## intermetallic MnFe [P4/mmm], uniaxially strained by +2.4% along [001]
MEAM (force field) results
volume: 12.1 Å³/atom

## Ta3Co8Al [C2/m], at 3 GPa
DFT (PBE) results
volume: 12.2 Å³/atom

## TiMn₂ Laves phase, -0.75% isotropic strain within the (0001) plane
DFT (PBEsol) results
volume: 12.1 Å³/atom
observed: unstrained TiMn2 (P63/mmc): volume = 13.38 Å³/atom (diffraction)

## barium manganese cadmium oxide (Ba₂MnCdO₄) [P4/mmm], +2.4% isotropic strain within the (001) plane
MACE-MPA-0 (machine-learned potential) results
volume: 19.4 Å³/atom

## PdCoO₂ delafossite, under an applied pressure of 3 GPa
optB88-vdW results
volume: 10.4 Å³/atom

## ordered W₀.₅Mo₀.₅S₁.₅Se₀.₅ [Cm], -1.5% isotropic strain within the (100) plane
PBE+D3(BJ) results
volume: 17.5 Å³/atom

## GeNb3C3Sn [P3m1]
rVV10 results
volume: 17.8 Å³/atom

## α-quartz SiO2 [P3221], at 3 GPa
non-SCC DFTB (tight binding) results
volume: 11.3 Å³/atom
observed: SiO2 (P3221) at ambient pressure: volume = 12.56 Å³/atom (diffraction)

## Sr2BiTaO6 [Pmm2]
DFT (PBEsol) results
volume: 16.7 Å³/atom

## titanium(IV) oxide (TiO₂) [P6₂22], -1% isotropic strain within the (101̄0) plane
GFN1-xTB (tight binding) results
volume: 16.9 Å³/atom
observed: unstrained TiO2 (P42/mnm): volume = 10.39 Å³/atom (diffraction)

## zinc cadmium tungsten nitride (ZnCd₂WN₄) [Pc], -1.5% isotropic strain within the (001) plane
DFT (PBEsol) results
volume: 13.9 Å³/atom

## Ti₂Ru₂CN [I4̄m2]
PET-OMat-S (machine-learned potential) results
volume: 11.9 Å³/atom

## ordered In₀.₄Ga₀.₂Al₀.₄Sb [Cm], -1.5% isotropic strain within the (001) plane
r2SCAN meta-GGA results
volume: 31.0 Å³/atom

## magnesium lead phosphide (Mg₂PbP₂) [P4̄m2]
DFT-LDA results
volume: 21.3 Å³/atom

## L12 Pd₃Fe
DFT (PBEsol) results
volume: 14.0 Å³/atom

## ZrWO5 [Amm2]
DFT (PBE) results
volume: 14.5 Å³/atom

## ordered Si₀.₅Ge₀.₂₅Sn₀.₂₅ [Cm], -1% isotropic strain within the (001) plane
DFT (PBE) results
volume: 24.8 Å³/atom

## lithium indium chloride (LiInCl₄) [R3̄m], under an applied pressure of 6 GPa
DFT (PBE) results
volume: 20.3 Å³/atom

## ZrTi3Si3Ge [Pm]
r2SCAN meta-GGA results
volume: 15.8 Å³/atom

## intermetallic Fe₃Ni [Fm3̄m], under an applied pressure of 3 GPa
EAM (force field) results
volume: 11.5 Å³/atom

## ordered Ba₀.₅Sr₀.₅TiO₃ [Amm2], uniaxially strained by -4.5% along [001]
rigid-ion Morse (force field) results
volume: 12.2 Å³/atom

## MgZn2HgSe4 [Pmm2], +1% biaxial strain in the (001) plane
r2SCAN meta-GGA results
volume: 25.3 Å³/atom

## ordered Sn₀.₃₇₅Si₀.₆₂₅ [R3m]
MACE-MPA-0 (machine-learned potential) results
volume: 25.7 Å³/atom

## SbO2 [Pna21]
DFT (PBE) results
volume: 14.0 Å³/atom
observed: volume = 12.83 Å³/atom (diffraction)

## AsAl₂BN₄ [Pm]
PET-OMat-S (machine-learned potential) results
volume: 9.8 Å³/atom

## Ca₃O₂Se [P3̄m1]
WC results
volume: 17.0 Å³/atom

## zinc-blende GaAs [F-43m]
GFN1-xTB (tight binding) results
volume: 24.1 Å³/atom
observed: volume = 22.59 Å³/atom (diffraction)

## rock-salt stannous sulfide
optB88-vdW results
volume: 26.0 Å³/atom
observed: volume = 24.39 Å³/atom (diffraction)

## tantalum(V) oxide (Ta₂O₅) [Cmmm], input structure: Cmmm, No. 65
MACE-MPA-0 (machine-learned potential) results
volume: 14.2 Å³/atom
observed: Ta2O5 (Pmmm): volume = 12.73 Å³/atom (diffraction)

## Ti₄VCN₄ [R3m], uniaxially strained by -1% along [0001]
MACE-MPA-0 (machine-learned potential) results
volume: 9.4 Å³/atom

## wurtzite ZnTe [P63mc], -2% uniaxial strain along [0001]
r2SCAN meta-GGA results
volume: 28.2 Å³/atom
observed: unstrained ZnTe (P63mc): volume = 27.59 Å³/atom (diffraction)

## Nb [Im-3m], at 8 GPa
LAK results
volume: 18.5 Å³/atom
observed: Nb (Im-3m) at ambient pressure: volume = 18.07 Å³/atom (diffraction)